First-principles data

According to HSE06+D3(BJ), hexagonal In₆SbBi in P6̄m2 has a calculated energy band gap of 0.00 eV.
At the GGA-PBEsol level, tetragonal Tl₂TaNbO₆ in P4/mmm (+3% strain along [110], no Poisson relaxation) (remark: doubtful: the gap is so narrow that the bands may be crossed or inverted) shows a calculated energy band gap of 0.03 eV.
At the GGA-PBEsol level, ScMn2AlAs in I4mm shows a calculated energy band gap of 0.00 eV.
According to revPBE, monoclinic Sc₃AlO₆ in Cm has a calculated energy band gap of 3.75 eV.
According to HSE06@PBE, rhombohedral Al₂PSb in R3m has a calculated energy band gap of 1.04 eV.
At the optB88-vdW level, VZrS2Te2 in P-6m2 (on the lattice of WZrS2Te2) shows a calculated energy band gap of 0.00 eV.
According to r²SCAN, monoclinic RbAlPBr in Cc (+1% equibiaxial strain in (100)) has a calculated energy band gap of 2.50 eV.
At the HSE06@PBE level, trigonal Al₆PAs₃Sb₂ in P3m1 (+1.6% (101̄0) biaxial strain, out-of-plane dimension fixed) shows a calculated energy band gap of 0.83 eV.
According to PBE0, hexagonal Na₄NI in P6̄m2 has a calculated energy band gap of 0.52 eV.
According to HSE06, orthorhombic ZnSiN₂ in Pna2₁ (-1% strain applied along the [001] axis) has a calculated energy band gap of 4.96 eV.
At the PBE0 level, antifluorite Mg2Sn in Fm-3m (at 1.5 GPa) shows a calculated energy band gap of 0.84 eV. In experiments on Mg2Sn (antifluorite, Fm-3m) at ambient pressure, the band gap is 0.21 eV (298 K).
At the PBE0 level, tetragonal KAg₂PS₄ in I4̄2m shows a calculated energy band gap of 2.81 eV. Experimentally, it has a band gap of 2.92 eV (powder, optical absorption edge).
At the r²SCAN level, tetragonal Pb₂SnTiO₆ in P4/mmm shows a calculated energy band gap of 2.18 eV.
According to GGA-PBE, clausthalite (PbSe) (+1.6% strain applied along the [110] axis) has a calculated energy band gap of 0.16 eV. Experimentally, unstrained PbSe (cubic, Fm-3m) has a band gap of 0.27 eV (300 K).
According to TPSS, Hf2ZrTiO8 in Amm2 has a calculated energy band gap of 2.85 eV.
At the HSE06@PBE level, trigonal SnGeSi₂O₈ in P3 shows a calculated energy band gap of 5.34 eV.